PBE+U predicts that NaFeNbO$_{4}$ [No. 95] has a largest spin moment on one atom of 3.730 μB.
DFT-r2SCAN predicts that ErAgOS [I-4m2] has a largest spin moment on one atom of 2.921 μB.
LDA (VWN) predicts that Sr$_{2}$CeWS$_{6}$ [No. 123] (remark: doubtful) has a largest spin moment on one atom of 0.000 μB.
DFT-PBEsol predicts that CuNi$_{2}$O$_{4}$ [No. 227] (-0.8% biaxial strain in the (001) plane) has a largest spin moment on one atom of 0.252 μB and an energy relative to the unstrained cell of 0.550 meV/atom.
DFT-PBE predicts that Li$_{2}$Mn$_{3}$TaO$_{8}$ [No. 12] has a largest spin moment on one atom of 3.552 μB.
DFT-PBEsol predicts that BaMnSb$_{2}$ [No. 139] (+1% biaxial strain in the (001) plane) has a largest spin moment on one atom of 3.641 μB, an energy relative to the unstrained cell of 1.418 meV/atom and a mean in-plane stress, positive in tension of 0.796 GPa. When BaMnSb2 (I4/mmm) is measured, the ordered moment is 3.95 μB (for Mn, at 4 K, by neutron diffraction, on a single crystal).
AM05 gives cubic Rb$_{2}$MnF$_{6}$ (+1.6% biaxial strain in the (111) plane, other dimensions held) a largest spin moment on one atom of 2.631 μB, an energy relative to the unstrained cell of 0.909 meV/atom and a mean in-plane stress, positive in tension of 0.542 GPa.
DFT-PBE gives MgCoO2 [P3m1] (remark: not the ground state) a largest spin moment on one atom of 2.383 μB and a hole mass (harmonic mean over directions) of 3.784 m_e.
DFT-PBEsol gives NaNiO$_{2}$ [No. 14] (+2% biaxial strain in the (001) plane) a largest spin moment on one atom of 0.703 μB, an energy relative to the unstrained cell of 4.433 meV/atom and a mean in-plane stress, positive in tension of 3.878 GPa. In experiments on unstrained NaNiO2 (monoclinic Jahn-Teller distorted layered structure, C2/m), the ordered moment is 1 μB (powder, for Ni, neutron diffraction).
PBE+U gives Li$_{2}$NiZrO$_{4}$ [No. 12] (-2.4% uniaxial strain along [010]) a largest spin moment on one atom of 1.778 μB.
DFT-PBEsol predicts that Na$_{2}$NiCl$_{4}$ [No. 141] (+1.5% biaxial strain in the (001) plane) has a largest spin moment on one atom of 1.431 μB, an energy relative to the unstrained cell of 1.339 meV/atom and a mean in-plane stress, positive in tension of 0.581 GPa.
DFT-r2SCAN gives AgMnTiO4 [Pnma] a largest spin moment on one atom of 3.790 μB.
PBE+D3(BJ) predicts that CrI$_{2}$ [No. 4] (+1.5% biaxial strain in the (010) plane) has a largest spin moment on one atom of 3.624 μB, an energy relative to the unstrained cell of 2.194 meV/atom and a mean in-plane stress, positive in tension of 0.769 GPa. Experimentally, unstrained CrI2 (Cmc21) has an ordered moment of 2.95 μB (for Cr, 8 K, time-of-flight neutron powder diffraction).
DFT-PBE predicts that Y$_{3}$Co$_{8}$Sn$_{4}$ [No. 186] has a largest spin moment on one atom of 1.370 μB.
DFT-r2SCAN predicts that a two-dimensional (2D) nanosheet of RuBr$_{3}$ has a largest spin moment on one atom of 0.721 μB.
DFT-HSE06 gives SrMnO$_{3}$ [No. 221] (remark: not the ground state) a largest spin moment on one atom of 2.757 μB. Measurements on it find an ordered moment of 2.6 μB (cubic, for Mn, 77 K).
DFT-PBEsol predicts that CrFeCoCu [No. 216] has a largest spin moment on one atom of 2.498 μB.
HSE03 gives Mn$_{3}$BN$_{3}$ [No. 123] a largest spin moment on one atom of 3.530 μB.
DFT-PBE gives Na$_{2}$Mg$_{2}$NiGa [No. 69] a largest spin moment on one atom of 0.000 μB.
r2SCAN+rVV10 predicts that Ni$_{2}$Cu$_{2}$N [No. 123] (+0.8% uniaxial strain along [110]) has a largest spin moment on one atom of 0.533 μB.
DFT-r2SCAN predicts that K$_{2}$In$_{2}$Fe$_{2}$O$_{7}$ [No. 162] has a largest spin moment on one atom of 3.950 μB.
DFT-PBE predicts that zinc-blende VN (remark: not the ground state; doubtful) has a largest spin moment on one atom of 0.575 μB.
DFT-PBEsol predicts that BaMnO$_{3}$ [No. 186] (-0.75% biaxial strain in the (0001) plane) has a largest spin moment on one atom of 2.682 μB, an energy relative to the unstrained cell of 1.255 meV/atom and a mean in-plane stress, positive in tension of -1.614 GPa. As measured, unstrained BaMnO3 (P63/mmc) has an ordered moment of 1.31 μB (for Mn, 1.7 K, neutron powder diffraction).
DFT (LDA) predicts that Ag$_{2}$CoSnO$_{4}$ [No. 12] (spins ferromagnetic) has a largest spin moment on one atom of 2.592 μB.